Sr4Pd (No. 65) by r2SCAN+rVV10 => maximum local magnetic moment 0.02 Bohr magnetons, μ_0M_s 0.02 T, magnitude of the spin polarization at the Fermi level 5 %
tetragonal PbVO3 by r²SCAN => maximum local magnetic moment 0.70 Bohr magnetons, μ_0M_s 0.00 T, energy of the lowest non-ferromagnetic order relative to the ferromagnetic state -19 meV per magnetic atom
YTiAl (No. 139) by r²SCAN => maximum local magnetic moment 0.83 Bohr magnetons, μ_0M_s 0.24 T, magnitude of the spin polarization at the Fermi level 34 %, energy of the lowest non-ferromagnetic order relative to the ferromagnetic state 7 meV per magnetic atom
MnGeO4 (No. 83) by r²SCAN => maximum local magnetic moment 2.49 Bohr magnetons, μ_0M_s 0.00 T, energy of the lowest non-ferromagnetic order relative to the ferromagnetic state -21 meV per magnetic atom
AgPt17S36 (No. 164) by HSE06+D3 (remark: the magnetic order is undecided) => maximum local magnetic moment 0.27 Bohr magnetons, μ_0M_s 0.02 T
RuAs (Pnma) by HSE06 (remark: the magnetic order is undecided) => maximum local magnetic moment 0.35 Bohr magnetons, μ_0M_s 0.00 T, energy of the lowest non-ferromagnetic order relative to the ferromagnetic state -28 meV per magnetic atom
Ni(HNO3)(NO3)2 (No. 7) by r2SCAN+U+rVV10 (remark: the magnetic order is undecided) => maximum local magnetic moment 1.72 Bohr magnetons, μ_0M_s 0.15 T, energy of the lowest non-ferromagnetic order relative to the ferromagnetic state 0.0 meV per magnetic atom
Mn3B (No. 63) by r²SCAN => maximum local magnetic moment 2.94 Bohr magnetons, μ_0M_s 0.00 T, magnitude of the spin polarization at the Fermi level 0.00 %, energy of the lowest non-ferromagnetic order relative to the ferromagnetic state -215 meV per magnetic atom
Ce6Cu2ZrO16 (No. 70) by r2SCAN+U => maximum local magnetic moment 0.61 Bohr magnetons, μ_0M_s 0.00 T, energy of the lowest non-ferromagnetic order relative to the ferromagnetic state -1 meV per magnetic atom
Ag7MnGaSn3Te4Se8 (No. 1) by r2SCAN+rVV10 => maximum local magnetic moment 4.27 Bohr magnetons, μ_0M_s 0.00 T, energy of the lowest non-ferromagnetic order relative to the ferromagnetic state -4 meV per magnetic atom
RuIrF6 (R-3) by r²SCAN (remark: the magnetic order is undecided) => maximum local magnetic moment 0.62 Bohr magnetons, μ_0M_s 0.12 T, energy of the lowest non-ferromagnetic order relative to the ferromagnetic state 0.0 meV per magnetic atom
Mn3CoSi4 (No. 146) by r²SCAN => maximum local magnetic moment 2.10 Bohr magnetons, μ_0M_s 0.79 T, magnitude of the spin polarization at the Fermi level 58 %, energy of the lowest non-ferromagnetic order relative to the ferromagnetic state 34 meV per magnetic atom
Mn15FeV4N20 (No. 81) by r²SCAN => maximum local magnetic moment 3.49 Bohr magnetons, μ_0M_s 0.34 T, magnitude of the spin polarization at the Fermi level 97 %
KSr2Cr4P4 (No. 99) by r2SCAN+rVV10 => maximum local magnetic moment 2.84 Bohr magnetons, μ_0M_s 0.00 T, magnitude of the spin polarization at the Fermi level 0.00 %, energy of the lowest non-ferromagnetic order relative to the ferromagnetic state -139 meV per magnetic atom
Na2VCl6 (P-3) by r2SCAN+rVV10 (remark: the magnetic order is undecided) => maximum local magnetic moment 0.96 Bohr magnetons, μ_0M_s 0.05 T, energy of the lowest non-ferromagnetic order relative to the ferromagnetic state 0.0 meV per magnetic atom
Sr8Ca8Y7Ru8O45(BO3) (No. 1) by r²SCAN => maximum local magnetic moment 1.60 Bohr magnetons, μ_0M_s 0.00 T, energy of the lowest non-ferromagnetic order relative to the ferromagnetic state -28 meV per magnetic atom
nine-layer rhombohedral barium ruthenate by r²SCAN (remark: the magnetic order is undecided) => maximum local magnetic moment 0.87 Bohr magnetons, μ_0M_s 0.11 T, magnitude of the spin polarization at the Fermi level 93 % [measured: BaRuO3 (3C cubic perovskite, Pm-3m): saturation moment per atom 0.16 μB]
FeTi5Sn2O16 (Pmmm) by r2SCAN+U => maximum local magnetic moment 3.43 Bohr magnetons, μ_0M_s 0.00 T, energy of the lowest non-ferromagnetic order relative to the ferromagnetic state -2 meV per magnetic atom
Zr3AuGa (No. 31) by r²SCAN (remark: the magnetic order is undecided) => maximum local magnetic moment 0.16 Bohr magnetons, μ_0M_s 0.00 T, magnitude of the spin polarization at the Fermi level 0.00 %, energy of the lowest non-ferromagnetic order relative to the ferromagnetic state -2 meV per magnetic atom
Ac2Ir2O7 (Fd-3m) by r²SCAN (remark: the magnetic order is undecided) => maximum local magnetic moment 0.35 Bohr magnetons, μ_0M_s 0.00 T, magnitude of the spin polarization at the Fermi level 0.00 %, energy of the lowest non-ferromagnetic order relative to the ferromagnetic state -2 meV per magnetic atom
Zr3Ti4Al13 (P4/mmm) by r²SCAN (remark: the magnetic order is undecided) => maximum local magnetic moment 0.51 Bohr magnetons, μ_0M_s 0.04 T, magnitude of the spin polarization at the Fermi level 7 %, energy of the lowest non-ferromagnetic order relative to the ferromagnetic state 0.0 meV per magnetic atom
Ag6Mn5PoF36 (No. 1) by r2SCAN+U (remark: the magnetic order is undecided) => maximum local magnetic moment 2.50 Bohr magnetons, μ_0M_s 0.20 T, energy of the lowest non-ferromagnetic order relative to the ferromagnetic state -4 meV per magnetic atom
Y7Co8O24 (No. 8) by r²SCAN => maximum local magnetic moment 2.62 Bohr magnetons, μ_0M_s 0.03 T, energy of the lowest non-ferromagnetic order relative to the ferromagnetic state -56 meV per magnetic atom
Cs7BaPd12S16 (No. 8) by r²SCAN (remark: the magnetic order is undecided) => maximum local magnetic moment 0.14 Bohr magnetons, μ_0M_s 0.01 T, magnitude of the spin polarization at the Fermi level 23 %